Simulation summary

Compound, Symmetry, Case, experimental value, Method, Computed band gap [eV]
trigonal Zn2Cd2S3Se, "P3m1, no. 156", -, -, GGA-PBEsol, 0.66
hexagonal tantalum disilicide (TaSi2), "P6222, no. 180", on the lattice of TaGe2, "unstrained TaSi2 (P6422): band gap 0 eV (a metal, no gap)", GGA-PBEsol, 0.00
4H-ZnS, P63mc, +1.6% biaxial strain in the (0001) plane, "unstrained ZnS (4H, P63mc): band gap 3.85 eV", r²SCAN, 2.63
NbWS2Te2, P3m1, +3% uniaxial strain along [11-20], -, PBE+D3(BJ), 0.00
orthorhombic SnGeO4, "Cmmm, no. 65", -, -, HSE06@PBE, 2.34
orthorhombic AlInMn, "Fmmm, no. 69", -2.4% biaxial strain in the (010) plane, -, GGA-PBEsol, 0.00
tetragonal PbSnGe2, "P-4m2, no. 115", -, -, WC, 0.00
cubic silver oxide, -, -, band gap 1.2 eV, HSE, 1.23